Computed values

Crystal	Symmetry	Case	measured	Method	Remark	Result
Ba2IO3Tb	P4/nmm, tetragonal	-	-	r2SCAN+rVV10	-	density 6.34 g/cc; formation energy ΔEcp relative to the most competing phases 24 meV atom⁻¹
RhAsTe	P213	-	-	r²SCAN	-	volume per atom 19.9 Å³ per atom
F4Pb	I4/mmm, tetragonal	-	formation enthalpy -930 kJ/mol, or -1.93 eV/atom (298 K)	r2SCANh	-	ΔHf -2.05 eV per atom
LuMgRh4Sn2	R-3m, rhombohedral	-	-	r²SCAN	-	ΔHf -0.75 eV per atom
BCNiY	P4/nmm, tetragonal	-	-	r²SCAN	-	compression modulus 169 GPa
Co3Cr3Se8	R-3m, rhombohedral	-	-	r²SCAN	-	ΔHf -0.59 eV per atom
Ir3InGaS2	R-3m	-	-	r²SCAN	-	volume per atom 17.2 Å³ per atom
YOCl	R-3m	-	-	vdW-DF-cx	-	density 4.01 g/cc; formation energy ΔEcp relative to the most competing phases -111 meV atom⁻¹
BiIO4	C2/m, monoclinic	-	BiIO4 (Pca21): band gap 3.0 eV (powder, UV-vis diffuse reflectance)	HSE06	-	calculated E_gap 3.57 eV
CuF4K	Pbcm, orthorhombic	-	-	r2SCAN+rVV10	-	density 3.75 g/cc; formation energy ΔEcp relative to the most competing phases -21 meV atom⁻¹; cohesive energy Ec 3.67 eV per atom
CoVO4	I41md	-	-	r2SCAN+U	-	ΔHf -1.77 eV per atom
Rh2SbSc	Fm-3m, cubic	-	-	PBE	-	density 9.16 g/cc; formation energy ΔEcp relative to the most competing phases -21 meV atom⁻¹; cohesive energy Ec 5.33 eV per atom; DOS at the Fermi level 1.02 per eV per atom
BiMnO3	R3m, rhombohedral	-	BiMnO3 (monoclinic perovskite, C2): ordered moment 3.2 μB (for Mn, 20 K, neutron powder diffraction); BiMnO3 (phase not stated): saturation moment per atom 0.72 μB (bulk, low temperature, per perovskite unit cell)	r2SCAN+U+rVV10	-	maximum magnetic moment on an individual atom 3.49 μ_B; μ_0M_s 0.74 T; magnitude of the spin polarization at the Fermi level 100 %; min(E_non-FM) − EFM 39 meV per magnetic atom
Cr2FeO8Rb	C2/m, monoclinic	-	-	r2SCAN+U	-	ΔHf -1.81 eV per atom
ErH6MgRu	F-43m, cubic	-	-	r²SCAN	4f moments left out	net magnetic moment μ 0.00 μ_B/atom
CdNaO2Rb	I-4m2, tetragonal	-	-	r²SCAN	-	ΔHf -1.22 eV per atom
GaO4V	I-4, tetragonal	-	-	r²SCAN	-	volume per atom 19.4 Å³ per atom
B5Co2CrFe2	P21/m, monoclinic	-	-	r²SCAN	the magnetic order is undecided	maximum magnetic moment on an individual atom 2.17 μ_B
IrNi2W	Pmmn, orthorhombic	-	-	r²SCAN	-	density 16.18 g/cc; cohesive energy Ec 6.25 eV per atom; DOS at the Fermi level 0.75 per eV per atom
ThNF	R-3m	-	band gap 3.0 eV (approximate experimental value)	HSE06	-	calculated Eg (direct) 3.27 eV; density 9.40 g/cc; formation energy ΔEcp relative to the most competing phases -129 meV atom⁻¹
Cr2Cu2O5S2Sr3	I4/mmm, tetragonal	transition: Néel	-	r2SCAN fit to orders, Monte Carlo	-	antiferromagnetic ordering temperature T_N by total-energy mapping 86 K
AcPaO4	R-3m	-	-	r²SCAN	-	calculated E_gap 3.53 eV
LaLuSe3	Cmcm, orthorhombic	-	-	vdW-DF3-opt2	-	density 6.97 g/cc; formation energy ΔEcp relative to the most competing phases -15 meV atom⁻¹
Cl2F4FeNa2	C2/m, monoclinic	-	-	r2SCAN+U	-	density 2.84 g/cc; formation energy ΔEcp relative to the most competing phases 125 meV atom⁻¹
Cl3CrSV	C2/c, monoclinic	-	-	a study of an altermagnet's splitting in HSE06 (with r2SCAN+U+rVV10's k-mesh correction)	-	average altermagnetic spin splitting (HSE06) 0.093 eV
CaNi3O6	C2/m, monoclinic	compare: mixture	-	RPBE	-	Eg (RPBE) 0.00 eV
Gd2S3-type O3Y2	-	-	-	r²SCAN	-	net magnetic moment μ 0.00 μ_B/atom
FFeH2O2	Cc, monoclinic	transition: Néel	-	r2SCAN+U fit to orders	-	Weiss constant from a fit to ordered spin states -685 K; magnon bandwidth W from a fit to the energies of magnetic configurations 66 meV; magnon velocity from energy mapping 23.0 km s⁻¹
CI2La2	P2/m, monoclinic	-	-	r2SCAN+rVV10	-	volume per atom 33.8 Å³ per atom
TcTi	Pm-3m, cubic	-	-	r²SCAN	-	shear modulus 73 GPa; modulus of elasticity 196 GPa
HfNbO6Y	Pc, monoclinic	-	-	PBE	-	ΔHf -3.23 eV per atom
AlC2KO6	R-3, rhombohedral	-	-	PBEsol, at 300 K with vibrations	-	PBEsol volume at 300 K including vibrational effects 11.60 Å³ per atom